rutile tin dioxide, +3% biaxial strain parallel to (100); PBEsol; volume 12 Å3/atom; vs observed: unstrained SnO2 (P42/mnm): volume = 11.91 Å³/atom (diffraction)